Calculated properties

Compound & Symmetry & Case & measured & Method & Remark & Result \\
\hline
δ-TiCu & - & - & - & r²SCAN & - & average DOS within approximately ±0.2 eV of the Fermi level 1.256 states/eV per atom; ⟨v$_{F}$⟩ 3.768 10⁵ m/s \\
half-Heusler ScAuSn & F-43m & - & volume = 22.04 Å³/atom (diffraction) & LDA & - & volume per atom 21.4 Å^3/atom \\
In$_{2}$AlP$_{2}$As & I$\bar{4}$m2 & - & - & PBEsol & - & incompressibility 69 GPa \\
CdZn$_{2}$SSe$_{2}$ & I$\bar{4}$m2 & - & - & PET-OMAD-S (machine-learned potential) & - & C$_{44}$ 32.21 GPa; Hill-averaged Poisson ratio 0.328; longitudinal sound speed in the polycrystalline material 4.261 km s⁻¹; transverse elastic wave velocity in the polycrystal 2.154 km s⁻¹; Θ$_{D}$ (elastic) 252.8 K \\
Cd2ZnTe3 & I-4m2 & - & - & LDA & - & formation energy per atom -0.34 eV per atom \\
NbAs & P63/mmc & - & - & r²SCAN & - & mean ρ$_{0}$ × λ over crystal directions 24.74 10⁻¹⁶ Ω m²; basal-plane ρλ 24.87 10⁻¹⁶ Ω m²; c-axis resistivity–mean free path product 24.48 10⁻¹⁶ Ω m²; Hill-averaged Poisson ratio 0.326; longitudinal sound speed in the polycrystalline material 5.524 km s⁻¹; transverse elastic wave velocity in the polycrystal 2.808 km s⁻¹ \\
3R-CaSi2 & R-3m & at 1 GPa & CaSi2 (P-3m1) at ambient pressure: volume = 22.25 Å³/atom (diffraction) & PBEsol & - & volume per atom 21.6 Å^3/atom \\
Heusler HfPd$_{2}$Al & Fm$\bar{3}$m & pressure: 8 GPa & HfPd2Al (Fm-3m) at ambient pressure: a = 6.373 Å (polycrystal, powder X-ray diffraction) & PBEsol & - & unit cell dimension a 6.260 Å; crystallographic density D$_{x}$ 11.33 g/cm³; avg. NN distance r$_{NN}$ 2.710 Å; shortest center-to-vertex distance in the Al coordination polyhedron 2.710 Å; longest Al bond length in the first coordination shell 2.710 Å; ΔV/V -4.084 % \\
D022 NbAl$_{3}$ & - & - & - & PBEsol & doubtful & c-axis resistivity–mean free path product 67.22 10⁻¹⁶ Ω m² \\
Sr$_{3}$Ga$_{3}$SiGe$_{2}$H$_{3}$ & R3 & - & - & PBEsol & - & formation energy per atom -0.51 eV per atom \\
LiI & Fm$\bar{3}$m & - & band gap = 6.1 eV (NaCl structure) & HSE06 & - & calculated energy band gap 5.35 eV \\
hexagonal NbB$_{2}$ & - & - & - & r²SCAN & - & basal-plane ρλ 6.113 10⁻¹⁶ Ω m²; c-axis resistivity–mean free path product 5.855 10⁻¹⁶ Ω m² \\
TiMoGe4 & P4/mmm & - & - & WC & - & volume per atom 15.3 Å^3/atom \\
CsCl-type ZnAu & - & - & - & RPBE & - & average DOS within approximately ±0.2 eV of the Fermi level 0.232 states/eV per atom; directionally averaged bare plasma frequency 9.275 eV; mean ρ$_{0}$ × λ over crystal directions 8.417 10⁻¹⁶ Ω m² \\
Zn$_{2}$STe & P3m1 & - & - & PET-OMat-S+D3(BJ) (machine-learned potential) & - & volume per atom 23.7 Å^3/atom \\
tetragonal MgH$_{2}$ & - & - & volume = 10.27 Å³/atom (diffraction) & PBEsol & - & volume per atom 10.0 Å^3/atom \\